Ca4AlSn3 (I4/mcm), (101) surface, 10.6 Å film | DFT (PBEsol) | ionization potential (IP) 3.36 eV
CaAg2SnS4 (I-42m), (100) surface, 6.1 Å film | r²SCAN+D3(BJ)-ATM | ionization potential (IP) 5.72 eV
Br₄NbOTl (C2), ultrathin sheet, 2 monolayers | DFT-LDA | ionization potential (IP) 6.76 eV
AlNO₂Zn₂ (Cmc2₁), (100) surface plane, 4.7 Å thick | DFT (PBEsol) | ionization potential (IP) 5.56 eV
Al₂Cs₂O₇Sb₂ (P3̄m1), (101̄0) surface plane, 9.9 Å thick | TASK | ionization potential (IP) 3.43 eV
cadmium bromide, Zn substituting for Cd in a sheet, 1/12 substitution | PBEsol+D3(BJ) | ionization potential (IP) 6.95 eV
MgSe₂Zn (Pmn2₁), (100) surface plane, 8.2 Å thick | DFT (PBEsol) | ionization potential (IP) 6.01 eV
Hf2S3Se (Pm), sheet, 1 layer | GAM (remark: doubtful) | ionization potential (IP) 5.97 eV
BrClZr, ultrathin sheet | HISS (remark: doubtful) | ionization potential (IP) 4.47 eV
Fr₂Se, (110) thin film, thickness ≈ 15 Å, Rb substituted for the outermost Fr | DFT (r2SCAN) | ionization potential (IP) 3.49 eV
Cl₆CsHgIn (P312), (112̄0) surface plane, 6.8 Å thick | hybrid DFT (HSE06) | ionization potential (IP) 8.40 eV
Br₆CsGeSc (P312), (112̄0) surface plane, 10.5 Å thick | DFT (PBEsol) | ionization potential (IP) 6.14 eV
SrHgO2, (11-20) film, about 12 Å thick | hybrid DFT (HSE06) | ionization potential (IP) 5.31 eV
AlAsInSb (Pmn2₁), (110) surface plane, 15.0 Å thick | DFT (PBEsol) | ionization potential (IP) 4.92 eV
F₄In₂Pb (I4/mmm), ultrathin sheet, 1-layer-thick film | vdW-DF3-opt1 | ionization potential (IP) 5.46 eV
In4AlP5 (I-4m2), (100) surface, 8.2 Å film | MGGAC | ionization potential (IP) 5.89 eV
NbO₅V (P2₁/m), (010) surface plane, 9.2 Å thick | DFT (PBEsol) | ionization potential (IP) 6.54 eV
Ge2AlTaO6 (R3), sheet, 2 layers | r²SCAN+rVV10 (remark: doubtful) | ionization potential (IP) 5.72 eV
CaSn₂Te₃ (P3̄m1), (101̄0) surface plane, 15.4 Å thick | WC | ionization potential (IP) 4.81 eV
AgAuK₂O₄ (Amm2), (010) surface plane, 4.3 Å thick | HSEsol | ionization potential (IP) 4.70 eV
KLiZnO2 (C2/m), (100) surface, 9.3 Å film | DFT (PBEsol) | ionization potential (IP) 2.94 eV
F₆PdSr (R3̄m), (112̄0) surface plane, 10.9 Å thick | optB88-vdW | ionization potential (IP) 8.59 eV
CdRaSb₂Sr (Cmc2₁), (010) surface plane, 9.4 Å thick | LAK | ionization potential (IP) 2.62 eV
calcium oxide (P6₃/mmc), (101̄0) surface plane, 10.3 Å thick | DFT-LDA | ionization potential (IP) 4.31 eV
Br₂Cl₄Cs₂Sn (I4/mmm), (100) surface plane, 7.5 Å thick | HSEsol | ionization potential (IP) 7.77 eV
Ag₂AsS₄Tl (I222), (010) surface plane, 6.8 Å thick | WC | ionization potential (IP) 5.20 eV
Cs2ThI6 (P-3m1), (0001) surface, 20.5 Å film | DFT (PBEsol) | ionization potential (IP) 5.81 eV
Ag₂CaGeS₄ (I222), (100) surface plane, 13.5 Å thick | hybrid DFT (HSE06) | ionization potential (IP) 6.34 eV
CdMgS₂ (Pna2₁), (010) surface plane, 4.1 Å thick | hybrid DFT (HSE06) | ionization potential (IP) 7.05 eV
CaCuSb (P6₃/mmc), (112̄0) surface plane, 6.6 Å thick | GAM | ionization potential (IP) 4.08 eV
orthorhombic strontium stannate (Pnma), (001) surface plane, 11.4 Å thick | DFT (r2SCAN) | ionization potential (IP) 6.24 eV; vs experimental value: SrSnO3 (Pnma): ionisation energy 7.923 eV (film, 11 nm, in situ UPS)
CdInSbSe (R3m), (112̄0) surface plane, 9.0 Å thick | HSEsol | ionization potential (IP) 5.51 eV